First-principles data

| formula | symmetry | case | theory | remark | calculated VBM–CBM gap [eV] | experiment |
|---|---|---|---|---|---|---|
| ZnO | F-43m | - | HSE06 hybrid DFT | - | 2.38 | band gap 3.27 eV (zinc blende) |
| Co(SCN)2 | C2/m | - | HSE06 hybrid DFT | - | 3.08 | band gap 3.2 eV (powder, diffuse reflectance) |
| RbLuMgS3 | Cmcm | - | HSE06 hybrid DFT | - | 4.00 | - |
| BaW2O6 | C2/m | - | r²SCANh | - | 2.33 | - |
| Cu2ZnSnTe2Se2 | C2 | - | HSE06 hybrid DFT | - | 0.67 | - |
| K3In4Bi4 | I4/mmm | - | DFT-LDA | - | 0.00 | - |
| Sc3AsTe3 | Pm-3m | - | HSE06 with spin-orbit coupling | - | 0.00 | - |
| AlS | P63/mmc | - | HSE06+D3 | - | 2.00 | - |
| Li7TaO6 | P1 | - | HSE06 hybrid DFT | - | 6.18 | - |
| Bi2Ge2S5 | P-3m1 | - | rev-vdW-DF2 | - | 0.57 | - |
| MgPd8 | I4/mmm | - | r2SCAN meta-GGA | - | 0.00 | - |
| Ruddlesden-Popper Ba2SnO4 | I4/mmm | start: r²SCAN | GW (G0W0@r²SCAN) | - | 4.80 | - |
| FeAu4 | I4/m | - | r2SCAN meta-GGA | - | 0.00 | - |
| In5SnSb3Te | C2221 | - | HSE06 hybrid DFT | - | 0.36 | - |
| K3Tb(PO4)2 | P21/m | - | HSE06 hybrid DFT | 4f levels left out | 6.99 | - |
| alpha-GeS | - | - | HSE06 with spin-orbit coupling | - | 1.71 | band gap 1.65 eV (orthorhombic, direct) |
| cubic CaGeO3 perovskite | - | - | HSE06 hybrid DFT | - | 2.79 | - |
| BaGa2As2O7 | R32 | - | G0W0 with spin-orbit coupling | - | 6.73 | - |
| AgBTe2 | I-42d | - | HSE06 hybrid DFT | - | 1.89 | - |
| Y4Si2O7S3 | I41/amd | - | HSE06 hybrid DFT | - | 3.53 | band gap 3.6 eV (approximate) |
| KCuS | Pnma | - | r²SCANh | - | 2.68 | - |
| rocksalt PbTe | Fm-3m | - | HSE06+D3 | without spin-orbit coupling | 1.02 | band gap 0.31 eV (direct) |
| Ac6IrO12 | R-3 | - | HSE06 hybrid DFT | - | 2.26 | - |
| ZnNiF6 | R-3 | - | HSE06 hybrid DFT | - | 3.69 | - |